DFT results

| formula | symmetry | system | theory | remark | result | lab value |
|---|---|---|---|---|---|---|
| B2 ScRu | Pm-3m | - | WC | - | compression modulus 160 GPa | - |
| Ge2MnNiSr | I-4m2 | biaxial ε_∥ = -1.5%, (110) plane | MACE-MPA-0 (machine-learned potential) | - | total energy per atom referenced to zero strain 3.433 meV atom⁻¹; average in-plane stress (tensile positive) -2.016 GPa | - |
| In2Al4As5Sb | P3m1 | +0.5% biaxial strain in the (0001) plane | HSE | - | cell volume per atom 25.9 Å³ per atom | - |
| LiSb3O4Br2 | Amm2 | - | HSE | - | ΔH_f -1.29 eV/atom | - |
| S2Ta | Fmm2 | lattice parameters set to TaSe2 values | rVV10 | - | theoretical E_gap 0.00 eV | - |
| SSnTe | F-43m | - | HSE | - | G_VRH 21.04 GPa; Hill Young's modulus E_H 52.82 GPa; second-order elastic constant C11 56.58 GPa; second-order elastic constant C12 25.69 GPa; second-order elastic constant C44 25.88 GPa; Voigt-Reuss-Hill Poisson ratio ν_VRH 0.255 | - |
| NPRu | Pmn21 | Pmn21 site ordering | N12 | doubtful: the gap is so narrow that the bands may be crossed or inverted | theoretical E_gap 0.03 eV | - |
| AgC2Li | P-6m2 | biaxial ε_∥ = +3%, (0001) plane | GGA-PBEsol | - | theoretical minimum direct band gap 2.148 eV | - |
| ZnAuSb | P63mc | - | MACE-MPA-0 (machine-learned potential) | - | ΔH_f -0.06 eV/atom | - |
| LaN2OTa | Fmmm | biaxial ε_∥ = +0.5%, (100) plane | HSE | - | theoretical E_gap 1.63 eV | unstrained LaN2OTa (monoclinic perovskite, C2/m): band gap 1.95 eV (powder, UV-vis diffuse reflectance) |
| Ni4GeSi | P4/mmm | - | GGA-PBEsol | - | ΔH_f -0.31 eV/atom | - |
| RbSnTe2 | I4/mcm | - | vdW-DF-cx | - | ΔH_f -0.66 eV/atom | - |
| Cr2TaNbC4 | R-3m | R-3m order with 40% unlike pairs | r²SCAN | - | theoretical E_gap 0.00 eV | - |
| CrKLiO4 | I-4 | biaxial ε_∥ = +2%, (001) plane | r2SCAN+rVV10 | doubtful | directionally averaged hole effective mass (harmonic mean) 6.519 mₑ | - |
| Ga4Mn2RhRu5 | Cm | biaxial ε_∥ = +2%, (010) plane | CHGNet 0.3.0 (machine-learned potential) | not the ground state | total energy per atom referenced to zero strain 4.651 meV atom⁻¹; average in-plane stress (tensile positive) 2.698 GPa | - |
| RhFeP2 | P21/m | - | r²SCAN | - | average DOS within approximately ±0.2 eV of the Fermi level 0.204 states/eV per atom | - |